First-principles data

A Cd dopant on an Ag site in B11 AgTi (substituted fraction x = 1/16) was studied in DFT-HSE06, where its energy of substitution equals -0.08 eV.

Within MS0, Al₃Ta₅ (space group Fmmm) is found to have an average DOS within approximately ±0.4 eV of the Fermi level of 0.512 states/eV per atom.

The (100) surface of LaAg2Al2 (space group P4/nmm) (11.0 Å film) was studied in HSEsol (remark: doubtful: it includes the strain energy of another functional's geometry), where its surface energy σ equals 1.28 J/m2.

Within DFT (LDA), a (101̄0) slab of Zn₂AgAu₂Sr (space group P3̄m1) (film thickness 15.4 Å) is found to have a theoretical energy band gap of 0.00 eV.

Within HSEsol, Cr₃VNb₂W₂C₆ (space group Pm) is found to have a theoretical energy band gap of 0.00 eV.

A (101̄0) slab of hexagonal CdSe (film thickness 3.7 Å) was studied in DFT-PBEsol, where its IP equals 5.61 eV. Measurements on CdSe (P63mc) find an ionisation energy of 6.62 eV (photoemission).

Within r2SCAN+rVV10, KC₂N₅H₄O₆ (space group P1) is found to have a formation energy per atom of -0.54 eV atom⁻¹.

V₂NbTaPbO₁₁ (space group R3m) was studied in SevenNet-l3i5 (machine-learned potential), where its highest Gamma-point phonon wavenumber of the calculated cell equals 991.5 1/cm.

YHI2 (space group R3m) was studied in r2SCAN+D3(BJ), where its cell length a equals 3.985 Å, its lattice constant c equals 23.25 Å, its mass per unit volume equals 5.356 g/cm^3, its mean nearest-neighbor separation equals 2.711 Å and its average distance between Y and its 3 nearest neighbours equals 2.301 Å.

Pb substituting for In in CaLaZnIn (space group F-43m) (1 in 8) was studied in DFT-r2SCAN, where its energy of substitution equals -0.24 eV.

A (101) slab of AlRu₃Ti₂ (space group P4/mmm) (film thickness 8.6 Å) was studied in DFT-PBEsol, where its surface energy σ equals 3.08 J/m2.

A Bi dopant on a Sn site (site 1 of 2) in Sn₃CuPd₁₂ (space group P4/mmm) (substituted fraction x = 1/6) was studied in DFT-r2SCAN, where its average DOS within approximately ±0.4 eV of the Fermi level equals 0.635 states/eV per atom.